First-principles data

With DFT-r2SCAN, we obtain for Pd5Te2 (C2/c, monoclinic) a cell volume per atom of 18.3 Å3/atom.
Calculations on InCrF6 (R-3, rhombohedral) with r²SCAN+U yield a cell volume per atom of 13.1 Å3/atom.
With DFT-r2SCAN, we obtain for La2CuGa (Amm2, orthorhombic) a cell volume per atom of 26.2 Å3/atom.
With DFT-r2SCAN, we obtain for Y4Mg3Ir2 (P2/m, monoclinic) a cell volume per atom of 25.0 Å3/atom.
Calculations on Zr2TiN3 (Immm) with DFT-r2SCAN yield a cell volume per atom of 11.3 Å3/atom.
Calculations on Nd2Zn2Ga3 (Cmcm, orthorhombic) with DFT-r2SCAN yield a cell volume per atom of 20.7 Å3/atom.
Calculations on La4Al3O10 (I4/mmm, tetragonal) with DFT-r2SCAN yield a cell volume per atom of 11.7 Å3/atom.
Calculations on TmP (Fm-3m) with DFT-r2SCAN yield a cell volume per atom of 21.7 Å3/atom.
Calculations on Cu2SnTe2Se (Imm2, orthorhombic) with r²SCAN+rVV10 yield a cell volume per atom of 26.4 Å3/atom.
Measurements on KAgCO3 (Ibca) find a volume of 14.58 Å³/atom (293 K, diffraction). With r²SCAN+rVV10, we obtain for potassium silver carbonate (KAgCO3) (Ibca, orthorhombic) a cell volume per atom of 13.9 Å3/atom.
With r²SCAN+rVV10, we obtain for ordered InSb0.125As0.875 (F-43m, cubic) a cell volume per atom of 28.9 Å3/atom.
Calculations on Ni2CuSi4 (R-3m, rhombohedral) with DFT-r2SCAN yield a cell volume per atom of 13.1 Å3/atom.
With DFT-r2SCAN, we obtain for TiNb2C2 (P-3m1, trigonal) a cell volume per atom of 12.6 Å3/atom.
In experiments on SnO2 (P42/mnm), the volume is 11.91 Å³/atom (diffraction). Calculations on rutile tin dioxide with DFT-HSE06 yield a cell volume per atom of 12.0 Å3/atom.
With r²SCANh, we obtain for BeCdSi2As4 (I-4, tetragonal) a cell volume per atom of 21.3 Å3/atom.
In experiments on TlIn5S7 (P21/m), the volume is 23.05 Å³/atom (diffraction). Calculations on TlIn5S7 (P21/m) with r²SCAN+rVV10 yield a cell volume per atom of 23.1 Å3/atom.
Calculations on Ni3MnO6 (Cmmm) with r²SCAN+U yield a cell volume per atom of 9.5 Å3/atom.
Calculations on DyAlCO (R-3m) with r²SCAN+rVV10 yield a cell volume per atom of 13.0 Å3/atom.
Calculations on Zn2AlO2N (Cmc21) with DFT-r2SCAN yield a cell volume per atom of 11.3 Å3/atom.
Calculations on AgAl3As2Se2 (P-4m2) with DFT-r2SCAN yield a cell volume per atom of 23.7 Å3/atom.
Calculations on CuMg2GaSe4 (I-4, tetragonal) with r²SCAN+rVV10 yield a cell volume per atom of 23.7 Å3/atom.
With r²SCAN+D4, we obtain for HgP2 (P-3m1, trigonal) a cell volume per atom of 23.1 Å3/atom.
Experiment gives Ni2TaGa (Fm-3m) a volume of 13.05 Å³/atom (diffraction). With DFT-r2SCAN, we obtain for Ni2TaGa (Fm-3m) a cell volume per atom of 13.0 Å3/atom.
With r²SCAN+rVV10, we obtain for RbHg3Br7 (C2/m, monoclinic) a cell volume per atom of 31.7 Å3/atom.